First-principles data

Within SevenNet-0 (machine-learned potential), Hf2Ti2NbC4N (space group Imm2) is found to have a volume per atom of 11.3 Å³/atom. Within PBE+D3(BJ), a 2D slab of BiSbSeTe₂ (space group C2/m) (2-layer) is found to have a cleavage energy Ecl of 0.45 J m⁻². Within HSE06@PBE, caesium hexafluoroarsenate(112̄0) (space group R3̄) (d_slab = 3.7 Å) is found to have a conduction band minimum below the vacuum level of 2.49 eV. Within PBE, RbNaTiF₆(110) (space group F4̄3m) (d_slab = 9.0 Å) is found to have an IP of 8.32 eV. A 2D slab of ordered Sn₀.₂₅Ge₀.₂₅Si₀.₅CrSe₃ was studied in r2SCAN+rVV10 (remark: doubtful: it includes the strain energy of another functional's geometry), where its mixing enthalpy ΔH_mix with respect to GeCr₂SiSe₆ and SnCr₂SiSe₆ in the same 2D structure equals 1.184 meV/atom. Within SevenNet-l3i5 (machine-learned potential), copper diselenide(100) (space group Pnnm) (d_slab = 7.5 Å) is found to have a surface energy γ of 0.22 J m⁻². Within LDA, NbSTe (space group R3m) is found to have a density of states N(E) averaged over approximately EF ± 0.2 eV of 0.828 states/eV per atom and an average electron speed at the Fermi level of 3.299 10⁵ m/s. A 2D slab of Zr₂HfSnTe₈ (space group P2/m) (2-layer) was studied in PBE+D3(BJ), where its cleavage energy Ecl equals 0.51 J m⁻². Within PBE+D3(BJ), Al2InP2As (space group Cm) (remark: doubtful: it includes the strain energy of another functional's geometry) is found to have a ΔEf of -0.39 eV atom⁻¹. CoNiCdGe (space group P4mm) was studied in MACE-MPA-0 (machine-learned potential), where its bulk modulus B0 equals 131 GPa. half-Heusler NbRuSb(110) (space group F4̄3m) (d_slab = 4.4 Å) was studied in revPBE (remark: doubtful: it includes the strain energy of another functional's geometry), where its surface energy γ equals 1.60 J m⁻². Within PBE, NaCl-type gallium mononitride(001) (d_slab = 10.7 Å) is found to have a computed band gap of 0.00 eV. Experimentally, bulk GaN (wurtzite, P63mc) has a band gap of 3.4 eV (optical). Within PBE, rock-salt stannous telluride(001) (d_slab = 9.4 Å) is found to have an IP of 4.03 eV. Within HSE06+D3(BJ), AlIn₂N₃ (space group Cmc2₁) is found to have a computed band gap of 2.08 eV. FePtGa₂ (space group P4/mmm) was studied in SevenNet-0 (machine-learned potential) (remark: without LO-TO splitting), where its highest phonon wavenumber at q = 0 (without LO–TO splitting) equals 217 cm^-1. Within r2SCAN, the (110) surface of tetragonal CrB (space group I41/amd) (5.1 Å film) is found to have a computed band gap of 0.00 eV. As measured, bulk CrB (orthorhombic, Bf type, Cmcm) has a band gap of 0 eV (metallic, no gap). C54-titanium disilicide(010) (d_slab = 12.3 Å) was studied in PBEsol, where its ⟨dNN⟩ equals 2.509 Å, its separation of the film's two opposite outermost atomic planes equals 11.29 Å and its minimum atomic pair distance r_min equals 2.482 Å. Within PBE, GaAl₂P₃(100) (space group I4̄m2) (d_slab = 3.9 Å) is found to have an IP of 5.92 eV. Ge₃C(112̄0) (space group P3m1) (d_slab = 3.6 Å) was studied in LDA, where its surface energy γ equals 0.58 J m⁻². Within LDA, a 2D slab of CdCl2-type nickelous chloride (space group R3̄m) (4-layer) is found to have a highest spin magnetic moment among all atomic sites of 1.416 μ_B. ordered Sn₀.₁Ge₀.₁Si₀.₈C (space group Pm) was studied in GFN1-xTB (tight binding), where its volume per atom equals 11.6 Å³/atom. A neutral H vacancy in a sheet of LiOH (24-atom cell, from the pure elements) was studied in PBE, where its energy of formation equals 3.03 eV. Within PBE, ZrAlN₂(101̄0) (space group P3̄m1) (d_slab = 10.4 Å) is found to have a work function φ of 3.31 eV. As substituting for Sn in SnGe5Si2 (space group P3m1) (1 in 4) was studied in PBE, where its ΔE_sub equals 0.02 eV.